Computed values

zirconium tungstate [P213] by vdW-DF3-opt2 => formation energy from the elements -2.60 eV/atom
cubic calcium zirconium oxide [Pm-3m] by PET-OMat (a learned potential that was trained on PBE), at its own relaxed structure and not DFT's => formation energy from the elements -3.13 eV/atom; vs measured: CaZrO3 (perovskite, Pnma): formation enthalpy -1766.9 kJ/mol (298.15 K)
rock salt nickel monoxide by BEEF-vdW => calculated bandgap energy 1.10 eV; vs measured: band gap 4.0 eV (rock-salt, approximate, gap for the d states)
hafnium indium carbide MAX phase by vdW-DF2 => formation energy from the elements -0.54 eV/atom
LaNi [Cmcm] by r2SCAN+D3 => cell parameter a 3.788 Å, lattice parameter b 10.854 Å, lattice constant c 4.310 Å; vs measured: a = 3.907, b = 10.81, c = 4.396 Å (on the paper's own axes)
B19 TiPt by optB86b-vdW => μ_spin(Ti) 0.00 μ_B
zinc telluride [F-43m] by PBE0 => Debye temperature TD 228 K; vs measured: Debye temperature 226 K (sphalerite, 0 K)
Ba2TbNbO6 [I4/m] by r2SCAN0 => formation energy from the elements -3.42 eV/atom
lithium triniobate [P21/c] by PBE+D3 => formation energy from the elements -2.64 eV/atom
francisite (BiCu3O2(SeO3)2Cl) by B3LYP => magnetization M 0.20 μB/atom
CsCl-type thallous iodide [Pm-3m] by HSEsol => calculated bandgap energy 2.00 eV; vs measured: TlI (Cmcm): band gap 2.79 eV
K3B6O10Br [R3m] by revTPSS => atomic volume 13.4 Å³/atom; vs measured: volume 13.08 Å³/atom (293 K, diffraction)